First-principles data

| formula | space group | method | result | measured |
|---|---|---|---|---|
| LuFe₂Co₃ | No. 191 | DFT (r2SCAN) | heat of formation -0.17 eV per atom | - |
| Sc₃Ti₂Pt₃ | No. 193 | DFT (r2SCAN) | largest local moment 0.54 Bohr magnetons; magnetization 0.18 T; magnitude of the spin polarization at the Fermi level 6 % | - |
| LiMn8Ge3 | Immm | DFT (r2SCAN) | largest local moment 3.58 Bohr magnetons; magnetization 0.69 T; magnitude of the spin polarization at the Fermi level 46 %; FM stabilisation energy against the most favourable competing order -117 meV per magnetic atom | - |
| Li₂AlCrS₄ | No. 10 | DFT (PBE) | mean atomic volume 15.9 Å3/atom | - |
| UNSe | No. 129 | r2SCAN+rVV10 | largest local moment 1.05 Bohr magnetons; magnetization 0.23 T; magnitude of the spin polarization at the Fermi level 100 %; FM stabilisation energy against the most favourable competing order 24 meV per magnetic atom | - |
| Cs₂NiI₆ | No. 164 | hybrid DFT (HSE06) | calculated direct gap Eg^dir 0.63 eV | - |
| LaZrSiH | P4/nmm | DFT (r2SCAN) | mean atomic volume 19.8 Å3/atom | - |
| BaGaGeBi | I4/mmm | DFT (PBE) | density 6.78 g/cm3; energy above the lowest-energy combination of other phases 42 meV per atom; E_coh 3.16 eV per atom; D(EF) 0.32 per eV per atom | - |
| Cs₃MoO₃ | No. 12 | DFT (r2SCAN) | density 5.34 g/cm3; energy above the lowest-energy combination of other phases 217 meV per atom; E_coh 3.81 eV per atom | - |
| Na₃Mn₅O₁₀ | No. 12 | r2SCAN+U | total magnetic moment per atom 0.00 μB per atom | - |
| Na₂PtH₄ | No. 139 | DFT (r2SCAN) | density 4.53 g/cm3; energy above the lowest-energy combination of other phases -31 meV per atom; E_coh 2.90 eV per atom | - |
| cubic perovskite BaPaO₃ | - | DFT (r2SCAN) | calculated direct gap Eg^dir 0.29 eV | - |
| KPbLuF₆ | No. 36 | DFT (PBE) | total magnetic moment per atom 0.00 μB per atom | - |
| BaHI | P4/nmm | r2SCAN+rVV10 | heat of formation -1.47 eV per atom | - |
| MoMnB₂ | No. 109 | DFT (r2SCAN) | density 7.48 g/cm3; energy above the lowest-energy combination of other phases 28 meV per atom; E_coh 5.78 eV per atom; D(EF) 0.34 per eV per atom | - |
| FeOCl | Pmmn | r2SCAN+U | mean atomic volume 17.2 Å3/atom | volume 16.47 Å³/atom (diffraction) |
| Gd₂ReO₅ | No. 87 | DFT (r2SCAN) | density 8.89 g/cm3; E_coh 6.74 eV per atom | - |
| Cs₃RbI₄ | No. 221 | r2SCAN+rVV10 | heat of formation -1.74 eV per atom | - |
| Ag₅(HF₂)₂F₈ | No. 12 | DFT (r2SCAN) | mean atomic volume 12.9 Å3/atom | - |
| Cs₄Hg₂Pb₉ | No. 107 | hybrid DFT (HSE06) | calculated bandgap energy 0.76 eV | - |
| beta-ScO(OH) | - | PBE0 | calculated bandgap energy 7.08 eV | - |
| LaCu₃Ga₄O₁₂ | No. 204 | DFT (r2SCAN) | density 6.70 g/cm3; E_coh 4.81 eV per atom | - |
| α-Ag₂CO₃ | - | r2SCAN+D4 | total magnetic moment per atom 0.00 μB per atom | - |
| In₂TeO₆ | No. 150 | r2SCAN+rVV10 | total magnetic moment per atom 0.00 μB per atom | - |